Simulation summary

With r2SCAN meta-GGA, we obtain for tetragonal ZnGaAlS4 (I-4, no. 82) a formation energy of -1.0 eV atom⁻¹. With r2SCAN meta-GGA, we obtain for the (310) surface of A15 V3Ir (Pm-3n) a surface energy γ of 3.3 J/m2. Calculations on Y2(SeO3)2(SeO4) (C2/c) with G0W0 from r²SCAN yield a minimum direct band gap Eg (G0W0 on r2SCAN) of 6.33 eV and a difference between the direct and fundamental band gaps (G0W0 from r2SCAN) of 0.07 eV. With a Pourbaix diagram (r²SCAN, with tabulated energies of ions and oxides), we obtain for TaMo7 (Immm) (pH: 7) a Pourbaix decomposition energy at pH 7 and 1.23 V of 7.67 eV atom⁻¹, a proportion of atoms other than O and H forming aqueous or gaseous species at 1.23 V and pH 7 of 86 % and a volume of O-bearing solid corrosion products normalized to the volume of material consumed (pH 7, 1.23 V) of 0.4. Calculations on cubic Ti6AuIn (Pm-3, no. 200) with isotropic Eliashberg theory in PBEsol yield an isotropic Eliashberg Tc of 1.8 K. Calculations on orthorhombic Nb6Sn5(013) surface (Immm, no. 71) with r2SCAN meta-GGA yield a surface energy γ of 1.5 J/m2. Calculations on monoclinic Zr2TaC2(11-1) surface (C2/c, no. 15) with r2SCAN meta-GGA yield a surface energy γ of 2.4 J/m2. Calculations on CeHf7O16 (P1) with r2SCAN meta-GGA yield a theoretical density of 9.92 g/cm³, a decomposition energy (negative if stable) of 44 meV/atom and a cohesive energy of 7.66 eV atom⁻¹. Calculations on orthorhombic Fe2CuSn2 (Pmma, no. 51) with r2SCAN meta-GGA yield a formation energy of 0.1 eV atom⁻¹. Calculations on Mg6MnO8 (Fm-3m) with HSE06 hybrid DFT yield a largest local moment of 2.64 μ_B, a magnetization of 0.00 T and a min(E_non-FM) − EFM of -2 meV per magnetic atom. With r2SCAN meta-GGA, we obtain for Cs2SO4 (Pnma) a net spin moment of 0.0 μB per atom. Calculations on chalcopyrite MgSnAs2 with HSE06 with spin-orbit coupling yield a calculated energy band gap of 1.2 eV. With r2SCAN meta-GGA, we obtain for trigonal ZrAl4C4 (P-3m1, no. 164) an atomic volume of 12 A^3/atom. Calculations on cubic ordered ZnTe0.25Se0.75 (P-43m, no. 215) with HSEsol yield a calculated minimum direct band gap of 2.01 eV, a calculated band gap in the presence of spin-orbit coupling of 1.81 eV, a theoretical density of 5.49 g/cm³ and a decomposition energy (negative if stable) of 19 meV/atom. Calculations on trigonal SrAl2Ge2O8 (P-3, no. 147) with AFQMC on cohesion (against r²SCAN) yield a ΔE_coh (AFQMC − DFT) of 0.00 eV atom⁻¹. With r2SCAN meta-GGA, we obtain for orthorhombic Mn2Co3Si (Cmmm, no. 65) a bulk elastic modulus of 210 GPa. Calculations on double perovskite LiLa2SbO6 with G0W0 from r²SCAN, before the exciton yield a calculated G0W0 band gap without excitonic effects of 6.98 eV. Calculations on Mg2TeO5 (Cmcm) with r2SCAN meta-GGA yield an atomic volume of 12 A^3/atom. Calculations on triclinic lithium pyrophosphate (Li4P2O7) (P-1, no. 2) with HSE06 hybrid DFT yield a calculated energy band gap of 7.7 eV. Calculations on Mg2C (Fm-3m) with r2SCAN meta-GGA yield a bulk elastic modulus of 98 GPa. Experiment gives it a bulk modulus of 87 GPa (cubic). With r²SCAN+rVV10, we obtain for AgGaTeSe (I212121) a theoretical density of 5.85 g/cm³, a decomposition energy (negative if stable) of 14 meV/atom and a cohesive energy of 3.23 eV atom⁻¹. With r²SCAN+rVV10, we obtain for rhombohedral strontium orthovanadate (Sr3V2O8) (R-3m, no. 166) a net spin moment of 0.0 μB per atom. Calculations on hexagonal Li3Ca2Ni3N3 (P-62m, no. 189) with r2SCAN meta-GGA (remark: the magnetic order is undecided) yield a net spin moment of 0.1 μB per atom. With r2SCAN meta-GGA, we obtain for tetragonal BeAl2SiN4 (I-42m, no. 121) a shear modulus G of 149 GPa and an E-modulus of 365 GPa. With r²SCAN+rVV10, we obtain for tetragonal ordered ZnSe0.8S0.2(120) surface (I-4, no. 82) a surface energy γ of 0.6 J/m2. With PBEsol+DMFT at 600 K with a fixed double counting, paramagnetic, we obtain for tetragonal Ho5Ni2Bi (I4/mcm, no. 140) (remark: 4f levels left out; 4f moments left out) a DMFT gap in the paramagnetic phase of 0.0 eV, a DMFT mass enhancement of 1.04, a linear specific-heat coefficient γ (DMFT, per f.u.) of 17.7 mJ/(mol K²), a largest unscreened (instantaneous) local moment along one axis within DMFT of 1.03 μ_B and a maximum persistent local magnetic moment along one axis in the paramagnetic state (DMFT) of 0.04 μ_B. Calculations on rhombohedral KBaBr3 (R-3, no. 148) with diffusion Monte Carlo on cohesion (with LDA's fixed nodes) yield a DMC atomization energy per atom of 3.69 eV atom⁻¹. With G0W0 from HSE06, we obtain for monoclinic yttrium sesquichloride (Y2Cl3) (C2/m, no. 12) a minimum direct G0W0 band gap (HSE06 starting point) of 1.79 eV and a minimum direct gap minus fundamental gap (G0W0 on HSE06) of 0.13 eV. As measured, Y2Cl3 (C2/m) has an optical gap of 1.14 eV (at room temperature, from optical reflectance, on a pressed powder). With HSE06+D3, we obtain for orthorhombic ScGeSe3 (Cmc21, no. 36) an atomic volume of 23 A^3/atom. Calculations on monoclinic Ni3Co2Se8 (C2/m, no. 12) with r2SCAN meta-GGA yield an atomic volume of 18 A^3/atom. Calculations on the (111) surface of MnFeCo2 (Fm-3m) with r2SCAN meta-GGA yield a surface energy γ of 2.8 J/m2. With r2SCAN meta-GGA, we obtain for rhombohedral ScIn3Se6 (R3, no. 146) a bulk elastic modulus of 68 GPa.